rhombohedral LiB4Se3 (space group R-3)
functional: r2SCAN
volume: 17 Å³/atom

TiTa3B2N2 (space group Amm2)
functional: r2SCAN
shear modulus: 187 GPa
Young's modulus: 467 GPa

FePd3 (space group Pmmn)
functional: r2SCAN
largest atomic moment: 3.54 μB
magnetisation: 0.86 T
size of the spin polarisation at Fermi level: 31 %
lead of parallel spins over the best other order: 97.9 meV per magnetic atom
expt.: FePd3 (Cu3Au type (L1_2), Pm-3m): saturation moment per atom 0.975 μB; FePd3 (Cu3Au type, Pm-3m): ordered moment 3.1 μB (for Fe, atomically ordered, neutron diffraction)

KNdSiS4 (space group P21)
functional: r2SCAN
density: 3.13 g/cm³
energy above competing phases: -52 meV/atom
expt.: KNdSiS4 (monoclinic): density 3.211 g/cm³ (single crystal, X-ray density)

orthorhombic Zn4CaSr2Ba (space group Pmmn)
functional: r2SCAN
volume: 32 Å³/atom

α-PbO2-type SnO2 (space group Pbcn)
functional: DD-r2SCANH with spin-orbit coupling
calculated band gap: 4.3 eV
expt.: SnO2 (Pbcn): band gap 3.74 eV (film, optical transmission)

Cd3ZnTe2Se2 (space group P21)
functional: HSE06
calculated band gap: 1.6 eV

rhombohedral NiBr2 (space group R-3m)
functional: r2SCAN+rVV10
calculated least direct gap: 1.99 eV
expt.: band gap 3.5 eV (single crystal, 100 K, photoconductivity)

cubic Bi4Ag3Li9 (space group P-43m)
functional: r2SCAN
net magnetic moment: 0.0 μB/atom

orthorhombic VLaO2N (space group P212121)
functional: r2SCAN
volume: 12 Å³/atom

tetragonal La2CaS4 (space group I-42d)
functional: r2SCAN+rVV10
volume: 23 Å³/atom

rhombohedral Ti2AlLiO6 (space group R3)
functional: r2SCAN
net magnetic moment: 0.0 μB/atom